{"formula": "antifluorite Mg2Ge", "sg": "Fm-3m", "xc": "DFT-r2SCAN", "volume [Å³/atom]": 21}
{"formula": "As2La2Pd", "sg": "P63/mmc", "xc": "r²SCAN-L", "volume [Å³/atom]": 25}
{"formula": "ordered MgSe0.5S0.5", "sg": "P-4m2", "case": "[100] axis strained uniaxially by -1%", "xc": "DFT (LDA)", "volume [Å³/atom]": 24}
{"formula": "Ni2Pt3", "sg": "P-1", "case": "spin-polarized, FM", "xc": "DFT-HSE06", "volume [Å³/atom]": 14}
{"formula": "Cu2H4KRb", "sg": "F-43m", "xc": "DFT (LDA)", "volume [Å³/atom]": 13}
{"formula": "arsenic(III) sulfide", "sg": "R-3c", "xc": "MACE-MPA-0 (machine-learned potential)", "volume [Å³/atom]": 25, "expt.": "As2S3 (P21/c): volume = 23.38 Å³/atom (diffraction)"}
{"formula": "Mg8Ag6AlIn", "sg": "I4/mmm", "xc": "DFT-HSE06", "volume [Å³/atom]": 19}
{"formula": "AsGa2In3P4", "sg": "I-4m2", "xc": "PET-OMAD-S+D3(BJ) (machine-learned potential)", "volume [Å³/atom]": 23}
{"formula": "CrIr6Sc", "sg": "P4/mmm", "xc": "DFT-r2SCAN", "volume [Å³/atom]": 14}
{"formula": "ordered PbS0.5Se0.5", "sg": "R-3m", "xc": "PET-OMat-S (machine-learned potential)", "volume [Å³/atom]": 29}
{"formula": "Mg2S3SeZn2", "sg": "R3m", "xc": "PET-MAD-S 1.6+D3(BJ) (machine-learned potential)", "volume [Å³/atom]": 22}
{"formula": "Hf2MgNi9", "sg": "P4/mmm", "case": "biaxially strained by +0.8% in the (001) plane", "xc": "DFT-r2SCAN", "volume [Å³/atom]": 12}
{"formula": "AgMgY2", "sg": "P4mm", "xc": "DFT-r2SCAN", "volume [Å³/atom]": 26}
{"formula": "Ti4Pd4AgAu3", "sg": "Imm2", "xc": "DFT-PBEsol", "volume [Å³/atom]": 16}
{"formula": "Hf3SiO", "sg": "Cmcm", "xc": "DFT-r2SCAN", "volume [Å³/atom]": 16}
{"formula": "SSc2Te2", "sg": "R-3m", "case": "biaxially strained by -0.8% in the (0001) plane", "xc": "rev-vdW-DF2", "volume [Å³/atom]": 25}